Simulation summary

According to r2SCAN+D3(BJ)-ATM, the (10-10) LuCuIn surface (P-62m) (film thickness 18.9 Å) has a surface energy of 1.73 J/m2. At the hybrid DFT (HSE06) level, a bromine-for-astatine substitution (BrAt) in francium astatide (FrAt) (Pm-3m) (on 1 of 16 sublattice sites) shows a calculated widest gap near the Fermi level of 3.450 eV and a calculated gap between filled and empty levels of 3.450 eV. According to hybrid DFT (HSE06), BaSrCu2Ge6 (Amm2) has a bulk modulus of 65 GPa. At the DFT (PBEsol) level, the (10-11) Au3Ag2Sn3 surface (P6_3/mcm) (film thickness 11.2 Å) shows a density of states within about 0.2 eV of the Fermi level of 0.359 states/eV per atom. At the TM level, tetragonal lanthanum orthovanadate shows a calculated widest gap near the Fermi level of 3.274 eV and a calculated gap between filled and empty levels of 3.274 eV. Experimentally, LaVO4 (monoclinic monazite, P21/c) has a band gap of 3.4 eV (powder, 300 K, diffuse reflectance). At the r2SCAN+rVV10 level, the (11-20) BaIrNiZn surface (R3m) (film thickness 4.3 Å) shows a surface energy of 1.33 J/m2. According to DFT (PBEsol), Ag2In2Sn (P4/mbm) has a lowest optical phonon at the zone centre (negative if imaginary) of 29.99 cm⁻¹. At the DFT (PBEsol) level, zinc orthosilicate-II shows an energy of formation of -2.10 eV/atom. Experiment gives Zn2SiO4 (willemite, R-3) a formation enthalpy of -1645 kJ/mol (298 K). At the DFT (PBEsol) level, Pt5NiCu6 (Immm) (remark: without LO-TO splitting) shows a top optical phonon of 246 cm-1. At the vdW-DF3-opt1 level, the (11-20) Sc4InC2S surface (P-6m2) (film thickness 8.4 Å) (remark: doubtful) shows a density of states within about 0.2 eV of the Fermi level of 0.410 states/eV per atom. At the MACE-MPA-0 (machine-learned potential) level, Sc2InAlN4 (Pmm2) shows an energy of formation of -1.13 eV/atom. At the PET-OMAD-S+D3(BJ) (machine-learned potential) level, Cd4HgS2Se3 (Cm) shows a volume of 26.0 Å³/atom. According to DFT (r2SCAN), MgPbSSe (P-6m2) has a volume of 23.5 Å³/atom. At the hybrid DFT (HSE06) level, B substituting for C in BaZnCO3F2 (P63/m) (25% B) shows a calculated widest gap near the Fermi level of 5.340 eV, a calculated gap between filled and empty levels of 1.220 eV, a net spin moment of the cell of 1 μB and a largest spin moment on one atom of 0.231 μB. At the DFT (r2SCAN) level, a sodium-for-strontium substitution (NaSr) (9-fold site) in Sr5Ag2In (Fmmm) (on 1 of 20 sublattice sites) shows a density of states within about 0.4 eV of the Fermi level of 0.680 states/eV per atom. At the PBEsol+SOC level, CsLiI2 (P4/nmm) shows a bulk modulus of 12 GPa.